Computed values

Rb2Pd3Se4 (010) [Fddd], thickness t = 5.5 Å by r2SCAN meta-GGA (remark: doubtful: the gap is so narrow that the bands may be crossed or inverted) -> calculated min. direct gap 0.138 eV
TaMoSSe3 [P3m1], neutral Va_Mo, 24-atom supercell, referenced to the pure elements by optB88-vdW (remark: doubtful: it includes the strain energy of another functional's geometry) -> ΔEf 4.71 eV
Ga5PAs2Sb2 [R3m], (11-20) surface, 6.2 Å film by HSE03 -> ionisation energy 5.23 eV
CaLa2SnO6 [R-3], In_Sn, 1 out of 4 by DFT (PBE) -> unit-cell parameter a 6.025 angstrom, c lattice constant 14.49 angstrom, mean dopant–neighbour distance over the 6 closest atoms 2.183 angstrom, ΔV/V (per-atom volumes) 1.175 %
CoCu (100) [C2/m], thickness t = 10.1 Å by DFT (PBEsol) -> net magnetization 0.81 μ_B/atom
PdNiGe [P4/nmm], Fe_Pd, 25% Fe-doped by DFT (PBE) -> mean density of states in a window of roughly ±0.4 eV centred on EF 0.459 states/eV per atom, spin polarization P close to the Fermi level -49.89 %, total spin moment per cell 1.698 μ_B, maximum spin magnetic moment on a single atom 2.143 μ_B
TaCo2Ag (110) [Fm-3m], thickness t = 8.5 Å by PET-OMat-S (machine-learned potential) -> γ_surf 1.80 J/m^2
TiRe (010) [Cmmm], thickness t = 13.7 Å by PET-OMAD-S (machine-learned potential) -> γ_surf 2.60 J/m^2
Pb3Se2Te (001) [Immm], thickness t = 19.8 Å by HSE06@PBE -> ionisation energy 4.66 eV
TiNb3Al2C2 [P3m1] by optB88-vdW -> mean density of states in a window of roughly ±0.4 eV centred on EF 0.372 states/eV per atom
ScNbSe2Te2 [Pmn21], freestanding sheet, 1 layer thick by optB88-vdW -> electron work function 5.38 eV
Ag3In2BiO6 [C2/m] by SevenNet-0 (machine-learned potential) (remark: doubtful: the cell and its end members may not have kept one structure) -> E_mix (ref. AgInO2 and AgBiO2, both R-3m) 4.663 meV atom⁻¹
ferroelectric LN by r2SCAN meta-GGA -> enthalpy of formation -2.80 eV atom⁻¹ [experimental value: formation enthalpy -1365.2 kJ/mol (hexagonal, 298 K)]
MnS (manganese monosulfide) [I-4m2] by r²SCAN+rVV10 -> calculated width of the largest electronic gap close to EF 2.119 eV, calculated HOMO-LUMO gap 2.119 eV
GaAlPSb, film with its surfaces parallel to the (11-20) planes, thickness ≈ 8 Å, indices referred to the ordered cell by PBE+D3(BJ) -> CBM depth below vacuum 3.87 eV
MgSiTe3 [R3m] by rVV10 -> volume per atom 28.5 A^3/atom
B6P (boron subphosphide) [R-3m], C_B (next to 5 B and 1 P), 1 out of 24 by DFT (PBE) -> substitution energy 2.93 eV
K3TeH [Pm-3m] by DFT (PBEsol) -> unit-cell parameter a 5.264 angstrom, density 2.800 g cm⁻³, mean distance to the closest neighbouring atom 2.850 angstrom, mean interatomic distance between potassium and its 2 nearest neighbouring atoms 2.632 angstrom [experimental value: a = 5.359 Å (powder X-ray diffraction)]
wolframite-type scandium tantalate (001), thickness t = 5.1 Å by RPBE -> ionisation energy 6.54 eV
AlGaAs2 [P4/mmm] by GFN1-xTB (tight binding) -> volume per atom 17.9 A^3/atom
InAl2Sb3 [P3m1], neutral In_i, 36 atoms/cell by DFT (PBEsol) -> greatest distance moved by any host atom 0.320 angstrom
cubic indium(III) phosphide (110) [F-43m], thickness t = 16.6 Å by DFT-LDA (remark: doubtful: it includes the strain energy of another functional's geometry) -> γ_surf 0.82 J/m^2 [experimental value: surface energy 0.86 J/m² ((110) face, fracture surface energy)]
InBr3 (indium(III) bromide) [C2/m], freestanding sheet, thickness of 2 layers by DFT-LDA -> ionisation energy 7.01 eV
CdI2-type manganese diiodide, freestanding sheet, thickness of 3 layers by rev-vdW-DF2 (remark: not the ground state) -> mean distance to the closest neighbouring atom 2.891 angstrom, thickness excluding van der Waals radii 16.91 angstrom, average layer spacing d_avg 6.796 angstrom
Sn2GeSiO8 [C2] by DFT (PBEsol) -> VRH shear modulus G 13.48 GPa, Young's modulus (Voigt–Reuss–Hill average) 27.16 GPa, longitudinal wave velocity of the polycrystalline aggregate 2.602 km s⁻¹, vt (polycrystal) 1.833 km s⁻¹, Debye temperature (elastic) 234.6 K
Cu2As [P4/nmm] by DFT (PBEsol) -> unit-cell parameter a 3.748 angstrom, c lattice constant 5.847 angstrom [experimental value: a = 3.788, c = 5.942 Å]
ZrTiO4 [Pmc21], (110) surface, 10.8 Å film by DFT (PBE) -> CBM depth below vacuum 4.20 eV
ScGaO3 (11-20) [R3c], thickness t = 7.7 Å by PET-OMAD-S (machine-learned potential) -> γ_surf 1.33 J/m^2
W2ReO9 [Cmmm], neutral Va_O (site 3 of 4), 24 atoms/cell by DFT (PBEsol) (remark: doubtful) -> mean density of states in a window of roughly ±0.4 eV centred on EF 0.317 states/eV per atom
Hf2TeSe3 [P-3m1], Nb_Hf (next to 4 Se and 2 Te), 25% Nb-doped by r2SCAN meta-GGA -> mean density of states in a window of roughly ±0.4 eV centred on EF 0.304 states/eV per atom
CsNiCl3 (cesium nickel trichloride) [P63/mmc], Cu_Ni, 25% Cu-doped by AM05 -> total spin moment per cell 7 μ_B, maximum spin magnetic moment on a single atom 1.429 μ_B
AuLaO2 [P63/mmc], Pb_La, 1 out of 8 by RPBE (remark: doubtful: the moment doesn't fit the electron count, so bands are partly filled on this k-mesh) -> total spin moment per cell 0.772 μ_B, maximum spin magnetic moment on a single atom 0.111 μ_B